Computed values

formula, space group, case, method, remark, result, measured
YSc₄GaN₆, "P4mm, No. 99", +1% uniaxial strain along [001], DFT-LDA, -, computed band gap 0.0 eV, -
GeBiSbTe₄, -, freestanding sheet, GGA-PBE, doubtful: it includes the strain energy of another functional's geometry, formation energy -0.1 eV per atom, -
NbWO₄, "Cmmm, No. 65", -, PET-OMAD-S (machine-learned potential), -, lowest optical phonon at the zone centre (negative if imaginary) 130.3 cm⁻¹, -
NaLiTa₂O₆, "R32, No. 155", -, GGA-PBEsol, -, hole mass (harmonic mean over directions) 2.352 m_e, -
Mn3PtN, P-4m2, -, r2SCAN meta-GGA, -, formation energy -0.7 eV per atom, -
Li₄CaN₂, "I4₁/amd, No. 141", +1.2% biaxial strain in the (001) plane, PBE+D3(BJ), -, "energy relative to the unstrained cell 1.734 meV/atom; mean in-plane stress, positive in tension 1.776 GPa", -
AlCd₂InO₅, "P6₃/mmc, No. 194", -, GGA-PBEsol, doubtful: the cell is unstable against strain in DFT, elastic constant C11 144.8 GPa; elastic constant C12 182.8 GPa; elastic constant C13 91.14 GPa; elastic constant C33 228.9 GPa; elastic constant C44 22.32 GPa, -
TiPdSi₂, "Pmc2₁, No. 26", "+2% biaxial strain in the (010) plane, other dimensions held", GGA-PBE, -, "density of states within about 0.4 eV of the Fermi level 0.575 states/eV per atom; energy relative to the unstrained cell 10.46 meV/atom; mean in-plane stress, positive in tension 5.461 GPa", -
PtIrSi₂, "Pm, No. 6", -, PET-OMat-S (machine-learned potential), -, volume 15 Å³ per atom, -
LaYAl₂O₆, "I4̄2m, No. 121", -1.6% uniaxial strain along [100], WC, -, computed band gap 3.5 eV, -
IrAgCd4Al2, R3m, at 10 GPa, GGA-PBE, -, density of states within about 0.2 eV of the Fermi level 0.365 states/eV per atom, -
Ir₂AgCuAl₁₂, "P3m1, No. 156", -, PET-MAD-S 1.6 (machine-learned potential), without LO-TO splitting, highest zone-center phonon 413 cm⁻¹, -
calcite-type MgCO₃, -, -, GGA-PBE, -, lowest optical phonon at the zone centre (negative if imaginary) 202.2 cm⁻¹; mean electronic relative permittivity 2.740; long-wavelength refractive index (mean over directions) 1.655; birefringence (extraordinary less ordinary index) -0.194, "refractive index = 1.65 (magnesite, orientation-averaged, visible, relative to air), size of the birefringence = 0.202 (magnesite, single crystal, at 589 nm)"
YGa₂N₃, "P2₁/m, No. 11", -, r2SCAN meta-GGA, -, density 5.756 g/cm³; mean distance to the nearest neighbour 1.979 Å; lattice constant a 5.710 Å; lattice constant b 3.170 Å; lattice constant c 8.616 Å; β of the conventional cell 90.03 °, -
ZrTiO₄, "F4̄3m, No. 216", -, r²SCAN0, -, computed smallest direct gap 6.794 eV, "ZrTiO4 (alloy, Pbcn): band gap = 3.65 eV (diffuse reflectance at room temperature)"
BaSrHf₂O₆, "P4/mmm, No. 123", "+2% biaxial strain in the (001) plane, other dimensions held", HSE06@PBE, -, computed band gap 5.3 eV, -
AgAl, Pm, +3% biaxial strain in the (001) plane, GGA-PBEsol, doubtful, energy relative to the unstrained cell 13.41 meV/atom, -
Mg₃Zn₂Cd₃Se₈, "Pm, No. 6", -, GGA-PBE, doubtful: it includes the strain energy of another functional's geometry, formation energy -0.8 eV per atom, -
1T-HfS₂, -, -, HSE06 hybrid DFT, -, computed smallest direct gap 2.693 eV, -
MnFeNi₂, "Pmm2, No. 25", -, MACE-MPA-0 (machine-learned potential), -, volume 12 Å³ per atom, -
cubic SrZrO3, Pm-3m, -, PET-MAD-S 1.6+D3(BJ) (machine-learned potential), -, shear modulus (Hill average) 95.78 GPa; Young's modulus (Hill average) 239.9 GPa; elastic constant C11 341.7 GPa; elastic constant C12 71.50 GPa; elastic constant C44 75.87 GPa; Poisson's ratio (Hill average) 0.253, "SrZrO3 (Pnma): Poisson's ratio = 0.25; SrZrO3 (perovskite, Pnma): Young's modulus = 170 GPa"
TaNb3As2Bi2, Pmm2, -, r2SCAN meta-GGA, without LO-TO splitting, highest zone-center phonon 246 cm⁻¹, -
SnBiInSe₄, -, freestanding sheet, PW91, -, computed smallest direct gap 0.987 eV, -
GeSc₂Te₄, "R3̄m, No. 166", -, r²SCAN+rVV10, -, volume 29 Å³ per atom, -
NiAs-type TiSb, -, -, GGA-PBEsol, -, density of states within about 0.2 eV of the Fermi level 0.862 states/eV per atom, -
GaAl₅P₆, "Cm, No. 8", -, GGA-PBEsol, -, computed smallest direct gap 1.825 eV, -
GaS, R-3m, -, PBE+D3(BJ), -, volume 22 Å³ per atom, GaS (P63/mmc): volume = 21.57 Å³/atom (diffraction)
AuCu₃Sn₄, "C2/m, No. 12", -0.75% biaxial strain in the (001) plane, GGA-PBE, -, "density of states within about 0.2 eV of the Fermi level 0.310 states/eV per atom; energy relative to the unstrained cell 0.955 meV/atom; mean in-plane stress, positive in tension -0.989 GPa", -
TaNbMo2, P2/m, -, SevenNet-l3i5 (machine-learned potential), -, bulk modulus 222 GPa, -
ScAl₃C₃, "P6₃/mmc, No. 194", -0.5% uniaxial strain along [0001], GGA-PBEsol, -, lattice constant a 3.347 Å; lattice constant c 16.56 Å; density 3.347 g/cm³; mean distance to the nearest neighbour 2.057 Å; shortest distance from C to its first shell of neighbours 1.932 Å; longest distance from C to its first shell of neighbours 2.057 Å, "unstrained ScAl3C3 (P63/mmc): a = 3.355, c = 16.776 Å"
TaNbP₂, "Imm2, No. 44", +1% uniaxial strain along [100], MACE-MPA-0 (machine-learned potential), without LO-TO splitting, highest zone-center phonon 307 cm⁻¹, -
delta1-MoN, -, -2% biaxial strain in the (10-10) plane, GGA-PBEsol, -, "density of states within about 0.2 eV of the Fermi level 0.508 states/eV per atom; mean Fermi velocity 6.546 10⁵ m/s; energy relative to the unstrained cell 20.75 meV/atom; mean in-plane stress, positive in tension -17.31 GPa", -